rhombohedral Na3Cu3O2S (R-3m)
functional: r²SCAN
net magnetic moment: 0.0 μB per atom

hexagonal Y2Ga2AlSi (P-6m2)
functional: r²SCAN
phonon-limited resistivity at 300 K along the best direction in r2SCAN: 16.53 μΩ cm
ratio of the highest to the lowest resistivity by direction in r2SCAN: 1.99
phonon-limited resistivity at 77 K by Ziman's formula in r2SCAN: 2.98 μΩ cm
rise of the phonon-limited resistivity with temperature at 300 K in r2SCAN: 0.37 % per K
Drude lifetime of the electrons at 300 K in r2SCAN: 13.0 fs
plasma energy in r2SCAN: 4.36 eV

orthorhombic KPdH4 (Cmcm)
functional: r²SCAN+rVV10
calculated band gap: 0.0 eV

β-Ga2Se3 (Cc)
functional: HSE06
calculated least direct gap: 1.94 eV
density: 4.87 g/cm³
experimental value: band gap 2.28 eV (optical absorption edge)

BiF3 (Fm-3m)
functional: HSE06
calculated least direct gap: 6.01 eV

orthorhombic Si2AsH (Pnma)
functional: HSE06
calculated band gap: 1.9 eV

tetragonal LuAu3 (I4/mmm)
functional: r²SCAN
formation energy: -0.7 eV per atom

tetragonal Nb4VTe4 (I4/m)
functional: r²SCAN
volume: 23 Å³ per atom

C14 ZrOs2
functional: r²SCAN
formation energy: -0.4 eV per atom

triclinic VMoO5(OH) (P1)
functional: r²SCAN
volume: 11 Å³ per atom

tetragonal Tl2MgHfS4 (I-42m)
functional: r²SCAN+rVV10
density-of-states mass of the electrons: 0.38 mₑ
electron mass in the lightest direction: 0.20 mₑ
electron mass in the heaviest direction: 0.56 mₑ
electrons' distance to the next band at their edge: 1.24 eV
density-of-states mass of the holes: 1.15 mₑ
hole mass in the lightest direction: 0.62 mₑ

Li4Al3Ge3O12I (P-43n)
functional: r²SCAN
electronic permittivity: 2.66
lowest optical vibration at Γ: 54 cm⁻¹
highest vibration at Γ, with the longitudinal shift: 919 cm⁻¹
mean frequency of the polar vibrations: 176 cm⁻¹

tetragonal InAlS2 (I4/mcm)
functional: r²SCAN+rVV10
net magnetic moment: 0.0 μB per atom

tetragonal PtAu (P4/mmm)
functional: r²SCAN
density: 19.93 g/cm³
energy above competing phases: 77 meV/atom
cohesive energy: 4.48 eV/atom
states at Fermi level: 0.68 per eV per atom

triclinic Na2Ba2UO2S4 (P-1)
functional: HSE06
calculated least direct gap: 2.63 eV

PbSm3Ga5O14 (P3)
functional: r²SCAN
density: 6.89 g/cm³
energy above competing phases: 49 meV/atom